Calculated properties

Task: estimate the PBEsol result for Ir substituting for Hf in Co2HfSi2 (I4/mmm) (20% Ir).
Answer: density of states within about 0.4 eV of the Fermi level 0.570 states/eV per atom

Q: What does HSE06 give for the (11-20) surface of CaYPd4Al2 (P-6m2) (10.8 Å film)?
A: The work function is 3.75 eV.

Task: estimate the PBEsol result for Ti substituting for V in NbVFe2 (P4/mmm) (1 in 8) (remark: doubtful: it relaxed to a cell whose proportions differ from the given one's by over 8%).
Answer: substitution energy -0.12 eV

Task: estimate the OFR2 result for the Ti-Cu-Ag-Al compound Ti$_{3}$Cu$_{2}$AgAl$_{9}$ (R3).
Answer: density of states within about 0.4 eV of the Fermi level 0.584 states/eV per atom

Task: estimate the r2SCAN result for the Mg$_\text{Ge}$ defect (site 1 of 2) in Ge (germanium) (P4$_{3}$2$_{1}$2) (1 in 48).
Answer: substitution energy 1.38 eV

Task: estimate the PET-OMat-S (machine-learned potential) result for the (110) surface of MgPtIn (I4mm) (14.7 Å film).
Answer: surface energy 0.64 J/m²

Task: estimate the PBEsol result for the neutral V$_\text{Pt}$ defect in Pt-Cu compound PtCu$_{6}$ (I4/mmm) (35-atom cell).
Answer: density of states within about 0.4 eV of the Fermi level 0.360 states/eV per atom

Q: What does PBEsol give for the Ge$_\text{Bi}$ defect in bismuth molybdenum oxide (Bi$_{6}$MoO$_{12}$) (R$\bar{3}$) (1 in 18)?
A: The calculated gap between filled and empty levels is 0.000 eV.

Q: What does r2SCAN give for the Hg$_\text{Li}$ defect (next to 6 Cl) in ordered LiCl$_{0.75}$Br$_{0.25}$ (Pm$\bar{3}$m) (1 in 16)?
A: The net spin moment of the cell is 1 μB and the largest spin moment on one atom is 0.435 μB.

Q: What does MACE-MPA-0 (machine-learned potential) give for the (11$\bar{2}$0) surface plane of Sc-Pt-Al compound ScPt$_{4}$Al$_{3}$ (R$\bar{3}$m) (6.4 Å film)?
A: The surface energy is 1.22 J/m².

Task: estimate the HISS result for the Zr$_{6}$N$_{2}$O(001) surface (Pnnm) (4.9 Å film) (remark: doubtful: it includes the strain energy of another functional's geometry).
Answer: surface energy 2.32 J/m²

Q: What does PBEsol give for Au substituting for Pd (site 1 of 2) in D024 TiPd3 (P63/mmc) (8.33% Au)?
A: The density of states within about 0.4 eV of the Fermi level is 0.656 states/eV per atom.

Q: What does HSE06 give for a (10-10) film of Fe-Pt compound FePt$_{2}$ (about 13 Å thick, with Ru for the outermost Fe)?
A: The density of states within about 0.2 eV of the Fermi level is 0.442 states/eV per atom, the spin polarisation near the Fermi level is -29.66 % and the largest spin moment on one atom is 3.681 μB.

Q: What does r²SCAN+rVV10 give for the (10$\bar{1}$1) surface plane of Fe-Co-Ni compound Fe$_{2}$CoNi$_{2}$ (R$\bar{3}$m) (8.6 Å film) (remark: doubtful: it includes the strain energy of another functional's geometry)?
A: The surface energy is 2.69 J/m².

Q: What does HSE06 give for the neutral V$_\text{Ti}$ defect in calcium titanium oxide (Ca$_{2}$TiO$_{4}$) (Fddd) (28-atom cell) (remark: doubtful: the run may have ended in a false, metastable or unconverged electronic or spin state)?
A: The mean outward shift of the defect site's first shell of neighbours is -0.153 Å and the largest shift of a host atom is 0.269 Å.

Task: estimate the optPBE-vdW result for TaVN (P3m1) (remark: doubtful: it includes the strain energy of another functional's geometry).
Answer: formation energy -0.88 eV per atom

Q: What does HISS give for the Br$_\text{I}$ defect in a sheet of CaI$_{2}$ (calcium iodide) (1 in 24)?
A: The ionization potential is 7.85 eV.

Q: What does HSE06 give for the Na$_\text{Rb}$ defect in rubidium potassium sulfide (RbKS) (Pnma) (1 in 8)?
A: The calculated widest gap near the Fermi level is 3.205 eV and the calculated gap between filled and empty levels is 3.205 eV.

Q: What does HSE06 give for the (11$\bar{2}$0) surface plane of Ru-Rh compound RuRh$_{2}$ (P$\bar{3}$m1) (5.3 Å film) (remark: doubtful)?
A: The density of states within about 0.2 eV of the Fermi level is 0.975 states/eV per atom.

Task: estimate the PBEsol result for the cesium sodium iron chloride double perovskite(110) surface (14.5 Å film).
Answer: electron affinity 5.65 eV

Task: estimate the PBEsol result for a neutral O interstitial in Zr3TiMoC5 (Cm) (30-atom cell) (remark: doubtful: the cells may differ in a second way, such as a distortion that only some of them made, so their differences needn't come from the stated change).
Answer: density of states within about 0.4 eV of the Fermi level 0.216 states/eV per atom

When LaVO4 (P21/c) is measured, the optical gap is 3.4 eV (roughly, from a Tauc plot that assumes an indirect gap, at room temperature, by diffuse reflectance, on a polycrystal).
Q: What does HSE06 give for P substituting for V in LaVO4 (P21/c) (12.5% P)?
A: The calculated widest gap near the Fermi level is 5.252 eV and the calculated gap between filled and empty levels is 5.252 eV.

Task: estimate the AM05 result for the Pd$_\text{Na}$ defect in sodium aluminum lead oxide (NaAlPb$_{2}$O$_{6}$) (R3) (1 in 4) (remark: doubtful: it includes the strain energy of another functional's geometry).
Answer: substitution energy 3.42 eV

Task: estimate the PBEsol result for magnesium rhodium germanide (Mg$_{4}$Rh$_{5}$Ge) (P4/mmm).
Answer: volume 14.4 Å³ per atom